HSE06 run on Al2SiO4F2 (Pnma) finished: enthalpy of formation = -3.28 eV atom⁻¹ [expt.: formation enthalpy = -3084 kJ/mol (topaz, powder, 298.15 K, oxide-melt solution calorimetry with ancillary data)]